Computed values

formula	space group	functional	remark	result	experimental value
AlBF6	Fm-3m	PBE	-	average volume per atom 10.2 Å3/atom	-
half-Heusler LiGaSi	-	r²SCAN	-	average volume per atom 16.5 Å3/atom	volume = 18.83 Å³/atom (diffraction)
KFePO4	I-4	r²SCAN+rVV10	-	magnetic moment 0.00 μB per atom	-
ZrSb2	Pnma	r²SCAN	-	ΔH_f -0.63 eV/atom	-
Co7Ni3Ga4	R3	r²SCAN	-	ΔH_f -0.03 eV/atom	-
Y3Mg3MnGe2	P-62m	PBE	-	ΔH_f -0.45 eV/atom	-
LiIO4	P2/c	a learned potential, on a structure that the potential relaxed and DFT didn't	-	mean atomic volume of the structure optimised with a machine-learned potential and not with DFT 10.84 Å3/atom; MLIP formation energy (MLIP-relaxed structure, no DFT relaxation) -0.780 eV/atom; ML-potential decomposition energy (negative if stable, structure relaxed by the potential and not by DFT) 116 meV per atom	LiIO4 (P21/c): volume = 14.40 Å³/atom (diffraction)
Cs2KAs	P63/mmc	DD-RSH-CAM with spin-orbit coupling	-	calculated difference between the lowest direct and fundamental band gaps (E_dir − E_g) in DD-RSH-CAM 0.13 eV	-
BeB2S4	I-4	r²SCAN	-	calculated density 2.66 g cm⁻³; cohesive energy of the solid 4.67 eV/atom	-
B1 NaF	-	LDA	-	average volume per atom 11.4 Å3/atom	volume = 12.49 Å³/atom (341 K, diffraction)
SrSO4·H2O	P32	r²SCAN+rVV10	-	calculated E_gap 6.48 eV	-
Mn4Fe3Rh2	P-3m1	r²SCAN	-	calculated density 8.18 g cm⁻³; ΔE vs. competing phases 110 meV per atom; cohesive energy of the solid 4.35 eV/atom; density of states at the Fermi level 0.53 per eV per atom	-
FeRu2Be3	P63/mmc	r²SCAN	-	magnetic moment 0.00 μB per atom	-
K2CuTaSe4	Fddd	HSE06	-	calculated smallest direct gap 2.62 eV	-
K4Au5Bi	C2/m	r²SCAN	-	calculated E_gap 0.00 eV	-
Rh3Tl4Bi2	I4/mcm	r²SCAN	-	G 32 GPa; Young's modulus 86 GPa	-
In2ZrF6	P-3m1	HSE06	-	calculated E_gap 1.67 eV	-
K3FeO4	Pnma	r²SCAN+U	the magnetic order is undecided	maximum atomic magnetic moment μ_max 2.29 Bohr magnetons; saturation magnetization 0.26 T; energy gain of the FM state over the most stable alternative spin configuration 1 meV per magnetic atom	-
BaMg2As2	I4/mmm	r²SCAN	-	calculated density 4.31 g cm⁻³; ΔE vs. competing phases 35 meV per atom; cohesive energy of the solid 3.36 eV/atom	-
Li3AgC4	C2/m	r²SCAN	-	ΔH_f 0.19 eV/atom	-
MgZrNiCd	F-43m	r²SCAN+rVV10	-	calculated density 7.07 g cm⁻³; cohesive energy of the solid 3.63 eV/atom; density of states at the Fermi level 0.052 per eV per atom	-
Po3O4Te2	R-3m	r²SCAN+rVV10	-	ΔH_f -0.66 eV/atom	-
Na4Ag3Cl7	R-3m	DD-RSH-CAM with spin-orbit coupling	-	calculated difference between the lowest direct and fundamental band gaps (E_dir − E_g) in DD-RSH-CAM 0.00 eV	-
Ca2Os2O7	Fd-3m	r²SCAN	-	calculated density 7.07 g cm⁻³; ΔE vs. competing phases 8 meV per atom; cohesive energy of the solid 5.67 eV/atom	-